UPd2Al3 [P6/mmm, No. 191] was studied in MS0 (remark: not the ground state), where its electronic density of states near the Fermi level (within about 0.2 eV) equals 0.622 states/eV per atom, its spin polarization near EF equals 43.28 % and its highest spin magnetic moment among all atomic sites equals 2.157 μ_B. When it is measured, the ordered moment is 0.85 μB (hexagonal, for U). Within LAK, L12 TaCo3 [Pm-3m] (-3% uniaxial strain along [111]) is found to have an electronic density of states near the Fermi level (within about 0.2 eV) of 0.589 states/eV per atom and an average band velocity magnitude at EF of 3.146 10⁵ m/s. Within r2SCAN+rVV10, MnCo4Al2In [Pmmm, No. 47] (remark: doubtful) is found to have an electronic density of states near the Fermi level (within about 0.2 eV) of 0.362 states/eV per atom, a spin polarization near EF of 50.14 % and a highest spin magnetic moment among all atomic sites of 3.317 μ_B. Within r2SCAN+SOC, LaFe2Si [P63/mmc, No. 194] is found to have an electronic density of states near the Fermi level (within about 0.2 eV) of 0.892 states/eV per atom, a highest spin magnetic moment among all atomic sites of 1.991 μ_B and a maximum absolute site-resolved orbital moment m_orb of 0.033 μ_B. Cr2CoB2 [Immm, No. 71] was studied in DFT-r2SCAN, where its electronic density of states near the Fermi level (within about 0.2 eV) equals 0.689 states/eV per atom. Within DFT-HSE06, titanium monoselenide [P-6m2, No. 187] is found to have an electronic density of states near the Fermi level (within about 0.2 eV) of 0.112 states/eV per atom. VMoPt8 [P4/m] was studied in HSEsol, where its electronic density of states near the Fermi level (within about 0.2 eV) equals 0.700 states/eV per atom. Within DFT-r2SCAN, dinickel germanide [P-62m, No. 189] (remark: doubtful) is found to have an electronic density of states near the Fermi level (within about 0.2 eV) of 0.346 states/eV per atom. Within LDA+SOC, CePt2Al3 [P6/mmm] (on the lattice of CeNi2Al3) is found to have an electronic density of states near the Fermi level (within about 0.2 eV) of 0.915 states/eV per atom. Within DFT (LDA), VReFe4 [F-43m, No. 216] (-2% (001) biaxial strain) is found to have an electronic density of states near the Fermi level (within about 0.2 eV) of 1.325 states/eV per atom, a spin polarization near EF of 22.46 %, a highest spin magnetic moment among all atomic sites of 0.764 μ_B, a magnetocrystalline anisotropy per atom (positive favours an easy axis over an easy plane) of -0.019 meV/atom, an E_MCA/V (easy axis positive) of -0.284 MJ/m³ and a μ_orb of the most magnetic element of 0.020 μ_B. Within DFT-HSE06, BaTiP2 [R-3m, No. 166] is found to have an electronic density of states near the Fermi level (within about 0.2 eV) of 0.144 states/eV per atom, a Hill-averaged shear modulus GH of 42.92 GPa, a Hill-averaged Young's modulus of 108.3 GPa, a C11 of 119.8 GPa, a C12 of 39.07 GPa and a C13 of 54.68 GPa. Within DFT-PBEsol, Mn4Co2GaSi [P-4m2] (+2.4% biaxial strain in the (001) plane, other dimensions held) (remark: doubtful) is found to have an electronic density of states near the Fermi level (within about 0.2 eV) of 0.574 states/eV per atom, a spin polarization near EF of 87.39 %, a highest spin magnetic moment among all atomic sites of 2.749 μ_B, a strain-induced change in total energy of 17.23 meV/atom and a ⟨σ∥⟩ (tension positive) of 10.01 GPa. Zr3NbTi2Ge4 [Amm2, No. 38] (+1.6% (100) biaxial strain) was studied in WC, where its electronic density of states near the Fermi level (within about 0.2 eV) equals 0.838 states/eV per atom. Within rMS-RPBEl, YReNi4 [F-43m, No. 216] (cell parameters taken from YMnNi4) is found to have an electronic density of states near the Fermi level (within about 0.2 eV) of 0.984 states/eV per atom, a spin polarization near EF of -36.06 % and a highest spin magnetic moment among all atomic sites of 1.636 μ_B. Pd3Te2 [Cmcm, No. 63] was studied in BEEF-vdW, where its electronic density of states near the Fermi level (within about 0.2 eV) equals 0.595 states/eV per atom. Within DFT-PBEsol, Ni3Bi2Te2 [C2/m] (remark: doubtful: the average over energy may be far from the value at the Fermi level itself, and can even change the other way) is found to have an electronic density of states near the Fermi level (within about 0.2 eV) of 0.580 states/eV per atom.